ScPd₈ [I4/mmm, No. 139] | SevenNet-0 (machine-learned potential) | bulk modulus 149 GPa
YZrTaO₆ [P3̄1c, No. 163] | SevenNet-l3i5 (machine-learned potential) | bulk modulus 145 GPa
RbAsBr₄ [C2, No. 5] | SevenNet-l3i5 (machine-learned potential) | bulk modulus 5 GPa
PbB₂ZrO₆ [R3̄, No. 148] | DFT-PBEsol | bulk modulus 112 GPa
ZrS [P6₃/mmc, No. 194] | DFT-PBEsol | bulk modulus 154 GPa
Be₄OsGe [F4̄3m, No. 216], in the unit cell of Be₄FeGe | DFT-r2SCAN | bulk modulus 278 GPa
Cu₂ZnZrS₄ [Pmn2₁, No. 31] | PET-OMat-S+D3(BJ) (machine-learned potential) | bulk modulus 81 GPa
Y₅CoAu₄ [P4/mmm, No. 123] | PET-OMat-S (machine-learned potential) | bulk modulus 83 GPa
Pd₅Cu₃ [I4mm, No. 107], in the unit cell of Ag₅Cu₃ | DFT-r2SCAN | bulk modulus 98 GPa
LaTa2Si2C [P4/mmm] | MACE-MPA-0 (machine-learned potential) | bulk modulus 151 GPa
UPd₂Al₃ [P6/mmm, No. 191] | PET-OMat-S (machine-learned potential) (remark: not the ground state) | bulk modulus 118 GPa [experiment: bulk modulus = 159 GPa (powder, 295 K, synchrotron XRD in diamond anvil cell)]
MnCo₂B₄ [Immm, No. 71] | DFT-PBEsol | bulk modulus 310 GPa